AlGaBeSe4 (space group I-4) / r²SCAN+D3(BJ) / lowest q = 0 optical phonon frequency ν_opt (minus sign if imaginary): 97.83 cm-1 / average ε∞: 6.132 / n_avg (long-wavelength limit, mean over directions): 2.476
LiRbSe (space group P-6m2) / DFT-PBEsol / V/N: 27.6 Å³/atom
TaNa2RbSe4 (space group I-42m), P = 2 GPa / DFT-PBEsol / static relative permittivity: 9.8
KHTe (space group P1) / DFT-HSE06 / computed Eg: 0.93 eV
Al3InP2SbAs (space group Amm2), P = 1.5 GPa / GFN1-xTB (tight binding) / lowest q = 0 optical phonon frequency ν_opt (minus sign if imaginary): -84.18 cm-1
V5Ge (space group Cmmm) / DFT (LDA) / electronic density of states near the Fermi level (within about 0.2 eV): 0.909 states/eV per atom
cubic perovskite YbCsCl3, +2.4% [110] uniaxial strain, lateral dimensions fixed / DFT-PBEsol (remark: doubtful; 4f levels left out) / computed Eg: 5.30 eV
V2CSn (space group R-3m) / DFT-HSE06 / computed Eg: 0.00 eV
AlBP2 (space group Pmn2_1) / mBJ / computed Eg^dir: 1.333 eV
GaYMgGe2 (space group P3m1) / DFT-PBEsol (remark: doubtful) / c-axis Drude plasma frequency: 2.278 eV
AlAuInCa (space group Cmc2_1) / DFT-HSE06 / computed Eg: 0.00 eV
lead tungstate (space group Cmcm) / DFT-r2SCAN (remark: without LO-TO splitting) / ω_max(Γ): 889 cm-1; vs lab value: PbWO4 (scheelite, I41/a): highest zone-centre phonon = 906 cm⁻¹ (300 K, Raman scattering)
Zn3CdSe3Te (space group P3m1), +1.5% [11-20] uniaxial strain, lateral dimensions fixed / DFT-PBEsol / strain-induced change in total energy: 1.329 meV/atom / stress along the uniaxial loading direction (positive for tension): 1.159 GPa
CuNi2Co (space group R-3m) / rev-vdW-DF2 / net magnetic moment μ: 0.66 μ_B/atom
ordered Ba0.8Ca0.2Se (space group R-3m) / r²SCAN+SOC (remark: doubtful: it includes the strain energy of another functional's geometry) / formation energy from the elements: -2.35 eV/atom
ZnRu2Y2 (space group Immm) / DFT (LDA) / electronic density of states near the Fermi level (within about 0.2 eV): 0.816 states/eV per atom